Calculated properties

Q: What does PBE give for a neutral carbon-on-tungsten antisite (CW) (site 2 of 2) in C2SiW [P3m1] (32 atoms/cell)?
A: The density of states within about 0.4 eV of the Fermi level is 0.299 states/eV per atom.

Task: estimate the r2SCAN result for simple cubic germanium.
Answer: density of states within about 0.4 eV of the Fermi level 0.438 states/eV per atom

Task: estimate the r2SCAN+SOC result for a neutral Te interstitial in NbMoTe4 [P-6m2] (24-atom cell).
Answer: density of states within about 0.4 eV of the Fermi level 0.305 states/eV per atom

Q: What does r2SCAN+rVV10 give for a hafnium substitutional on barium (HfBa) in Ba3N [P6_3/mcm] (1 out of 18)?
A: The density of states within about 0.4 eV of the Fermi level is 0.872 states/eV per atom.

Q: What does PBE give for Cu2Y3 [P6_3/m]?
A: The density of states within about 0.4 eV of the Fermi level is 1.119 states/eV per atom.

Q: What does PBE give for a neutral missing silver atom (VAg) (next to 8 Ag and 4 In) in Ag6InSn [P4/mmm] (32 atoms/cell) (remark: doubtful)?
A: The density of states within about 0.4 eV of the Fermi level is 0.319 states/eV per atom.

Task: estimate the PBEsol result for copper monoxide (CuO) [P4_2/mmc].
Answer: density of states within about 0.4 eV of the Fermi level 0.568 states/eV per atom

Task: estimate the PBE result for NbWTe4 [Pmn21].
Answer: density of states within about 0.4 eV of the Fermi level 0.370 states/eV per atom

Q: What does PBE give for Ga2AlN2As [P3m1]?
A: The density of states within about 0.4 eV of the Fermi level is 0.146 states/eV per atom.

Q: What does r2SCAN give for B2 CuY?
A: The density of states within about 0.4 eV of the Fermi level is 0.620 states/eV per atom, the shear modulus (Hill average) is 35.89 GPa, the Young's modulus (Hill average) is 92.89 GPa, the elastic constant C11 is 120.8 GPa, the elastic constant C12 is 52.34 GPa and the elastic constant C44 is 37.06 GPa.
As measured, CuY (Pm-3m) has a C11 of 116 GPa, a C12 of 47.7 GPa and a C44 of 32.3 GPa (300 K, experiment quoted from Morris et al. 2004).

Q: What does LDA give for an indium substitutional on platinum (InPt) in PtSeTe [P3m1] (1 out of 9)?
A: The density of states within about 0.4 eV of the Fermi level is 0.305 states/eV per atom.

Q: What does LDA give for Cl substituting for N (next to 2 Hf and 4 Zr) in HfZr3N4 [Imm2] (12.5% Cl)?
A: The density of states within about 0.4 eV of the Fermi level is 0.340 states/eV per atom.

Task: estimate the PBEsol result for a hafnium substitutional on zirconium (HfZr) in Ga4Ti2Zr [I4/mmm] (1 out of 4).
Answer: density of states within about 0.4 eV of the Fermi level 0.662 states/eV per atom

Task: estimate the r2SCAN+SOC result for a neutral Si vacancy (next to 5 Si, 3 Ta and 2 W) in TaW2Si6 [C2/m] (27-atom cell).
Answer: density of states within about 0.4 eV of the Fermi level 0.313 states/eV per atom

Q: What does PBE give for NiRhAs2Se6 [C2]?
A: The density of states within about 0.4 eV of the Fermi level is 0.473 states/eV per atom.

Q: What does PBEsol give for AgAu3CuSn3 [Pm]?
A: The density of states within about 0.4 eV of the Fermi level is 0.411 states/eV per atom.

Q: What does PBEsol give for a carbon substitutional on nitrogen (CN) in AlBNP [Pmm2] (12.5% C substitution) (remark: doubtful: the cells may differ in a second way, such as a distortion that only some of them made, so their differences needn't come from the stated change)?
A: The density of states within about 0.4 eV of the Fermi level is 0.144 states/eV per atom.

Q: What does LAK give for IrO8Ru2Ti [Cmm2]?
A: The density of states within about 0.4 eV of the Fermi level is 0.479 states/eV per atom.

Task: estimate the PBE result for a neutral copper-on-gallium antisite (CuGa) in AlCuGa [F-43m] (24 atoms/cell).
Answer: density of states within about 0.4 eV of the Fermi level 0.294 states/eV per atom

Task: estimate the optB88-vdW result for ThAu [Cmcm] (under +1.5% of biaxial strain in the (001) plane).
Answer: density of states within about 0.4 eV of the Fermi level 1.006 states/eV per atom

Task: estimate the r2SCAN result for AlB2-type scandium diboride [P6/mmm].
Answer: density of states within about 0.4 eV of the Fermi level 0.270 states/eV per atom

Q: What does r2SCAN give for Si substituting for Al (5-fold site) in BaAl4 [I4/mmm] (1 in 20)?
A: The density of states within about 0.4 eV of the Fermi level is 0.284 states/eV per atom.

Q: What does LDA give for a germanium substitutional on aluminum (GeAl) in fluorite-type Al2Cu (6.25% Ge substitution)?
A: The density of states within about 0.4 eV of the Fermi level is 0.271 states/eV per atom.

Task: estimate the WC result for a copper substitutional on ruthenium (CuRu) (site 1 of 3) in Ir5Ru3 [Amm2] (16.7% Cu substitution).
Answer: density of states within about 0.4 eV of the Fermi level 0.974 states/eV per atom

Q: What does SCAN give for nickel disilicide (NiSi2) [Fm-3m]?
A: The density of states within about 0.4 eV of the Fermi level is 0.269 states/eV per atom.

Q: What does LDA give for a neutral Ga vacancy in GaAlAsBi [R3m] (28-atom cell)?
A: The density of states within about 0.4 eV of the Fermi level is 0.269 states/eV per atom.

Q: What does PBEsol give for a neutral missing cobalt atom (VCo) in CoCuNi [P3m1] (27 atoms/cell)?
A: The density of states within about 0.4 eV of the Fermi level is 1.048 states/eV per atom, the spin polarisation near the Fermi level is -61.67 %, the net spin moment of the cell is 17.96 μB and the largest spin moment on one atom is 1.681 μB.

Task: estimate the PBE result for a copper substitutional on nickel (CuNi) (site 1 of 4) in Fe2Ni9Pt [P4/mmm] (5.56% Cu substitution).
Answer: density of states within about 0.4 eV of the Fermi level 0.998 states/eV per atom, spin polarisation near the Fermi level -52.54 %, net spin moment of the cell 22.31 μB and largest spin moment on one atom 2.797 μB

Q: What does vdW-DF-cx give for a hafnium substitutional on scandium (HfSc) in La3Sc [Imm2] (20% Hf substitution)?
A: The density of states within about 0.4 eV of the Fermi level is 1.650 states/eV per atom.

Q: What does r2SCAN give for a neutral missing titanium atom (VTi) in ordered Zr0.5Ti0.5Si2 [Amm2] (30 atoms/cell)?
A: The density of states within about 0.4 eV of the Fermi level is 0.236 states/eV per atom.

Task: estimate the PBE result for a neutral Ir vacancy (site 2 of 2) in TiRuIr2O8 [Cmm2] (24-atom cell).
Answer: density of states within about 0.4 eV of the Fermi level 0.579 states/eV per atom

Q: What does RPBE give for ordered Ta0.5Nb0.5MoIr2Si2 [Pm]?
A: The density of states within about 0.4 eV of the Fermi level is 0.523 states/eV per atom, the spin polarisation near the Fermi level is 1.92 % and the largest spin moment on one atom is 0.323 μB.